DFT results

crystal, space group, system, method, remark, result, expt.
stannite Cu2HgSnS4, -, -, N12-SX, -, computed direct band gap 0.739 eV, "band gap 0.83 eV (powder, UV/Vis/NIR diffuse reflectance)"
Ti3Co5, P4/mmm, -, PBEsol, -, bulk modulus B 188 GPa, -
NiRhTe, F-43m, -, PBEsol+SOC, -, density of states within about 0.2 eV of the Fermi energy 1.051 states/eV per atom, -
tantalum(III) nitride, "P63mc, hexagonal", -, TPSS, -, formation enthalpy -0.7 eV atom⁻¹, TaN (phase not stated): formation enthalpy -58.2 kcal/mol (298 K)
NbCo3Ge2, P4/mmm, -, PBEsol+DMFT, -, maximum dynamically screened moment of a d shell in the paramagnetic state 0.283 μ_B; largest instantaneous d-shell moment m_inst 1.730 μ_B; effective mass enhancement 1.492, -
CuInSbSe4, "Imma, orthorhombic", -, SevenNet-0 (machine-learned potential), without LO-TO splitting, highest phonon wavenumber at q = 0 (without LO–TO splitting) 168 cm^-1, -
Mn4C3O, Cmmm, -, HSEsol, -, net spin moment 1.7 μB per atom, -
ZrPdNiAl, "P-6m2, hexagonal", -, r²SCAN, -, density of states within about 0.2 eV of the Fermi energy 0.637 states/eV per atom, -
PbMn2Cl6, P-31m, "+2% uniaxial strain along [0001], other dimensions held", PBEsol, -, nearest-neighbor distance averaged over all atoms 2.547 Å; minimum first-shell distance around Mn 2.502 Å; longest Mn bond length in the first coordination shell 2.502 Å, -
Np2Rh2Sn, P4/mbm, +3% uniaxial strain along [001], HSE06, -, density of states within about 0.2 eV of the Fermi energy 0.512 states/eV per atom; spin polarisation of the electronic states near the Fermi level 29.30 %; largest on-site spin moment 3.464 μ_B, -
VPtS3Se, "P3m1, trigonal", antiferromagnetic order between adjacent (0001) planes, rev-vdW-DF2, -, V/N 19 Å³ per atom, -
CdB2C8N8, "P-3m1, trigonal", -, rev-vdW-DF2, -, C33 27.88 GPa; C44 5.62 GPa; ν_VRH 0.333, -